Computed values

With DD-RSH-CAM with spin-orbit coupling, we obtain for B1 AgCl (geometry: r2SCAN) a theoretical band gap of 3.58 eV. Experiment gives AgCl (Fm-3m) a band gap of 3.2 eV (rock-salt, 300 K, indirect).
Calculations on spinel ZnCr₂O₄ (geometry optimized at the r²SCAN+U level) with DFT-HSE06 yield a theoretical band gap of 4.62 eV.
With r2SCAN0, we obtain for Hg₂SO₄ (P2/c, No. 13) a theoretical band gap of 4.16 eV.
With an optimally tuned hybrid, we obtain for A-type Pr2O3 (P-3m1) (on the r2SCAN structure) (remark: 4f levels left out) a theoretical band gap of 5.72 eV. As measured, Pr2O3 (P-3m1) has an optical gap of 3.9 eV (at an unstated temperature, on a single crystal).